* C6Al2Cl10N2S4 in P-1, at 2 GPa: PET-OMAD-S+D3(BJ) (machine-learned potential) cell volume per atom 18.5 Å3/atom [observed: C6Al2Cl10N2S4 (P-1) at ambient pressure: volume = 22.63 Å³/atom (293 K, diffraction)]
* cubic perovskite AgF3Ni: HSE06 (remark: doubtful) orientationally averaged effective hole mass (harmonic average) 5.900 mₑ
* rhombohedral MoNb2O6Ti in R3, rhombohedral: PBEsol D(E) averaged from about 0.2 eV below to about 0.2 eV above E_F 0.411 states/eV per atom, electron spin polarization in an energy window around E_F 8.24 %, highest spin magnetic moment among all atomic sites 0.699 μB
* hexagonal GaInS3 in P6_1, hexagonal, +2% isotropic strain within the (0001) plane: mBJ computed smallest direct gap 3.374 eV [observed: unstrained GaInS3 (P61): band gap = 2.73 eV (imaging spectroscopic ellipsometry)]